DFT results

Q: What does GGA-PBEsol give for α-Zr in P63/mmc?
A: The volume is 22.5 Å³ per atom.
Measurements on it find a volume of 23.28 Å³/atom (diffraction).

Task: estimate the WC result for Ni2CoTiGe2 in P4mm.
Answer: density of states within about 0.2 eV of the Fermi level 1.170 states/eV per atom, spin polarisation near the Fermi level -22.30 % and largest spin moment on one atom 0.863 μB

Q: What does GAM give for C3H9ClSi in P21/m?
A: The theoretical smallest direct gap is 5.689 eV.

Task: estimate the GFN1-xTB (tight binding) result for Mo2SSe3 in Cm (remark: doubtful: it relaxed to a cell whose proportions differ from the given one's by over 8%).
Answer: volume 19.6 Å³ per atom

Task: estimate the GGA-PBEsol result for AlBN2 in P3m1 (+0.75% biaxial strain in the (0001) plane).
Answer: volume 8.3 Å³ per atom

Task: estimate the vdW-DF-cx result for C12H4N2Te2 in P-1 (remark: doubtful: it includes the strain energy of another functional's geometry).
Answer: formation energy 0.49 eV per atom

Task: estimate the optB88-vdW result for Pt12Rh2Ir in I4/m (at 20 GPa).
Answer: theoretical band gap 0.00 eV

Task: estimate the HSE result for ZrHfMg2N4 in P2/m (-1% biaxial strain in the (001) plane).
Answer: theoretical band gap 2.04 eV

Task: estimate the r²SCAN result for MnGa4CuSe8 in R3m.
Answer: volume 21.6 Å³ per atom

Q: What does GGA-PBEsol give for CuPtNi3 in R3m (at 2.5 GPa)?
A: The density of states within about 0.2 eV of the Fermi level is 1.366 states/eV per atom, the spin polarisation near the Fermi level is -70.64 % and the largest spin moment on one atom is 0.707 μB.

Task: estimate the PET-OMAD-S (machine-learned potential) result for TaZr4C5 in I4/m.
Answer: bulk modulus 230 GPa

Task: estimate the r²SCAN result for Nb5Se4 in I4/m (+0.75% uniaxial strain along [100]).
Answer: lattice constant c 3.445 Å, density 7.588 g/cm³, mean distance to the nearest neighbour 2.640 Å, shortest distance from Nb to its first shell of neighbours 2.606 Å, longest distance from Nb to its first shell of neighbours 2.887 Å and mean transverse strain -0.290 %
Experimentally, unstrained Nb5Se4 (Ti5Te4 type, I4/m) has a = 9.868, c = 3.447 Å (single crystal, single-crystal X-ray diffraction).

Task: estimate the r²SCAN result for In2Ga2ZnCuO8 in Pm (-2% uniaxial strain along [010]).
Answer: lattice constant a 5.882 Å, lattice constant b 3.296 Å, lattice constant c 8.626 Å, density 6.391 g/cm³, mean distance to the nearest neighbour 1.972 Å and shortest distance from O to its first shell of neighbours 1.913 Å

Q: What does MS-PBEl give for BiSbTe3 in R3m (remark: doubtful: it relaxed to a cell whose proportions differ from the given one's by over 8%)?
A: The density of states within about 0.2 eV of the Fermi level is 0.487 states/eV per atom.

Q: What does PET-OMat-S (machine-learned potential) give for In4AsSb3 in I222?
A: The formation energy is 0.00 eV per atom.

Task: estimate the mBEEF result for Fe5Ge in P-3m1 (+1% biaxial strain in the (11-20) plane).
Answer: magnetic moment 2.03 μB per atom

Task: estimate the r²SCAN result for In3GaAs3Bi in Cm.
Answer: volume 29.3 Å³ per atom

Q: What does HSE give for scheelite ZrGeO4 (-1% biaxial strain in the (001) plane)?
A: The theoretical band gap is 5.95 eV.

Task: estimate the r2SCAN+D3(BJ) result for Pd2GeSe6 in C2/m.
Answer: mean distance from the Se site to its 3 nearest neighbours 2.530 Å

Q: What does PET-OMAD-S (machine-learned potential) give for Al5InSb6 in Pm (+1% biaxial strain in the (001) plane, other dimensions held)?
A: The energy relative to the unstrained cell is 2.313 meV/atom and the mean in-plane stress, positive in tension is 1.191 GPa.

Task: estimate the SevenNet-0 (machine-learned potential) result for Hf4Si2CP in P-3m1.
Answer: lowest optical phonon at the zone centre (negative if imaginary) 64.80 cm⁻¹

Task: estimate the WC result for CaNi3Si2 in P6/mmm.
Answer: density of states within about 0.2 eV of the Fermi level 0.630 states/eV per atom

Task: estimate the HSE result for Cu2HgSiSeS2Te in Cm (+1% uniaxial strain along [001]).
Answer: theoretical band gap 1.17 eV

Task: estimate the WC result for Cu3Au-type Pt3V (remark: doubtful).
Answer: mean Fermi velocity 2.495 10⁵ m/s